Simulation summary

C₄GeSi₄Sn (space group R3m, rhombohedral), (0001)-plane biaxial strain: +0.8% by GFN1-xTB (tight binding) => electronic DOS in a window of about ±0.2 eV centered on the Fermi energy 0.092 states/eV per atom
K₂Te (space group Fm3̄m, cubic) by PET-OMAD-S (machine-learned potential) => volume 44.2 Å³/atom [lab value: volume = 45.15 Å³/atom (diffraction)]
O₈Ru₃W (space group P2/m, monoclinic) by WC => theoretical bandgap energy 0.00 eV
Li2TaNbO6 (space group R3), +1.5% biaxial strain in the (11-20) plane by DFT (PBE) => strain energy 3.250 meV per atom, average in-plane stress (tensile positive) 3.447 GPa
S₂SeSn₄Te (space group C2/m, monoclinic), (100)-plane biaxial strain: -0.5% by optB88-vdW => strain energy 0.316 meV per atom, average in-plane stress (tensile positive) -0.356 GPa
Ag₃AlO₃ (space group R32, rhombohedral) by WC => volume 14.2 Å³/atom
Ge₃Hf₅ (space group P6₃/mcm, hexagonal), (101̄0)-plane biaxial strain: -0.5% by DFT (PBE) => electronic DOS in a window of about ±0.4 eV centered on the Fermi energy 0.510 states/eV per atom, strain energy 0.866 meV per atom, average in-plane stress (tensile positive) -1.308 GPa
In2GaAs3 (space group I-4m2), on the lattice of In2GaP3 by r²SCAN0 => theoretical bandgap energy 1.89 eV
InO₇ScSi₂ (space group C2, monoclinic), (010)-plane biaxial strain: -2% by DFT (PBEsol) => largest Si–ligand distance in the first coordination shell 1.643 Å, out-of-plane strain normal to (010) 2.337 %
MoSSe₃W (space group P3m1, trigonal), (0001)-plane biaxial strain: -1.5% by HSE06@PBE => theoretical bandgap energy 0.95 eV
inverse perovskite InNSc₃, -4.5% biaxial strain in (001), no Poisson relaxation by PET-MAD-S 1.6 (machine-learned potential) => lowest Γ-point phonon frequency excluding acoustic modes (imaginary reported as negative) 173.8 cm^-1
Ag₅CuSn₂ (space group Pmm2, orthorhombic), uniaxial strain ∥ [010]: +0.5% by PW91 => electronic DOS in a window of about ±0.2 eV centered on the Fermi energy 0.284 states/eV per atom
Co₃NiSi₈ (space group Pmmm, orthorhombic), uniaxial strain ∥ [100]: +4.5% by DFT (PBE) => electronic DOS in a window of about ±0.4 eV centered on the Fermi energy 0.290 states/eV per atom, applied uniaxial stress (σ > 0 for tension) 9.324 GPa
Sr2TiPbO6 (space group Fm-3m) by DFT (PBE) (remark: doubtful) => direction-averaged hole mass mh (harmonic mean) 1.188 mₑ
Mg₂MnO₆Ti (space group P4/mmm, tetragonal) by PET-OMat-S (machine-learned potential) (remark: not the ground state) => lowest Γ-point phonon frequency excluding acoustic modes (imaginary reported as negative) -236.3 cm^-1
Al₂NbO₈Ta (space group Cm, monoclinic) by DFT (PBE) => conduction-band effective mass 1.53 mₑ
CuSe (space group P4/nmm, tetragonal) by PBE+D3(BJ) (remark: without LO-TO splitting) => maximum zone-center phonon frequency (no LO-TO splitting) 239 cm^-1 [lab value: CuSe (hexagonal CuSe, P63/mmc): highest zone-centre phonon = 262 cm⁻¹ (powder, micro-Raman spectroscopy)]
SSeSn₂, two-dimensional structure by DFT-LDA (remark: doubtful: the k-points may have missed a band edge, or a crossing of bands) => electron affinity χ 3.47 eV
Cu₁₂Eu₂P₇ (space group P3̄, trigonal) by PBE+U => largest local magnetic moment (spin contribution) 6.670 μB
AlCd₃InO₆ (space group R3m, rhombohedral), at the lattice parameters of Zn₃InAlO₆ by DFT (PBEsol) => mean nearest-neighbor separation 2.012 Å, mean distance d_avg of the 4 nearest atoms from the Cd site 2.050 Å
AlGaInP₃ (space group P3m1, trigonal), uniaxial strain ∥ [11̄00]: -1.5% by DFT (PBE) => theoretical bandgap energy 0.95 eV
B1 ClCs by PBE+D3 (remark: doubtful) => direction-averaged hole mass mh (harmonic mean) 1.997 mₑ
zinc-blende GaSb, uniaxial strain ∥ [110]: +0.75% by PET-MAD-S 1.6 (machine-learned potential) => strain energy 0.311 meV per atom, applied uniaxial stress (σ > 0 for tension) 0.510 GPa
TiTaVSi6 (space group P2) by r2SCAN meta-GGA => electronic DOS in a window of about ±0.2 eV centered on the Fermi energy 0.279 states/eV per atom
CuMnSb (space group I4̄m2, tetragonal) by WC (remark: doubtful: it includes the strain energy of another functional's geometry) => ΔHf 0.20 eV atom⁻¹
Ga₄S₃Se (space group P3m1, trigonal), (0001)-plane biaxial strain: +0.75% by DFT (PBE) => direction-averaged hole mass mh (harmonic mean) 0.330 mₑ
CoFe₂Mn (space group P6̄m2, hexagonal) by MEAM (force field) => G_VRH 52.04 GPa, Young's modulus (Voigt–Reuss–Hill average) 142.2 GPa, C11 249.4 GPa, C12 146.3 GPa, C13 127.6 GPa, C33 296.7 GPa
Al₂As₂Ga₂PSb (space group Aem2, orthorhombic), (010)-plane biaxial strain: -4.5% by WC => strain energy 44.52 meV per atom, average in-plane stress (tensile positive) -6.605 GPa
Al₂C₄Ti₃W₃ (space group P3m1, trigonal), at the lattice parameters of Zr₃W₃Al₂C₄ by DFT (PBEsol) => mean nearest-neighbor separation 2.276 Å, average first-shell bond length around the Ti site 2.201 Å
BrCl₂Tl₃ (space group P6̄m2, hexagonal) by MACE-MPA-0 (machine-learned potential) => C44 7.22 GPa
Bi₅SbTe₉, two-dimensional structure by r²SCAN+rVV10 => theoretical bandgap energy 1.14 eV
Br₄Cs₆O (space group R3̄c, rhombohedral) by MACE-MPA-0+D3(BJ) (machine-learned potential) => ΔHf -1.83 eV atom⁻¹